Calculated properties

- carborundum (space group Pm, No. 6): PBE mean atomic volume 11.1 Å3/atom [measured: SiC (27-layer polytype, R3m): volume = 10.34 Å³/atom (diffraction)]
- Cd2Hg2ZnS5 (space group Imm2): PBEsol m<sub>e</sub>* 0.06 m_0
- romarchite (tin(II) oxide): optB88-vdW average DOS within approximately ±0.4 eV of the Fermi level 0.036 states/eV per atom
- SnSi5C6 (space group P31m), neutral C vacancy (site 2 of 3), 36-atom cell: PBE (remark: doubtful: the moment doesn't fit the electron count, so bands are partly filled on this k-mesh) net magnetic moment of the simulation cell (spin only) 0.528 μ_B, largest atomic spin magnetic moment 0.101 μ_B
- HfZrSe<sub>4</sub> (space group P2<sub>1</sub>/m, No. 11), nanosheet, layer count 2: PBE+D3(BJ) cleaving energy 0.48 J m-2
- SnGe (space group R-3m): AM05 enthalpy of formation 0.02 eV/atom
- orthorhombic InS (space group Pnnm), (001) surface, 5.9 Å film: PBEsol EA 4.74 eV
- W<sub>2</sub>SSe<sub>3</sub> (space group P3m1, No. 156): LDA calculated maximum bandgap in the neighbourhood of the Fermi energy 0.750 eV, calculated gap between the highest occupied and lowest unoccupied levels 0.750 eV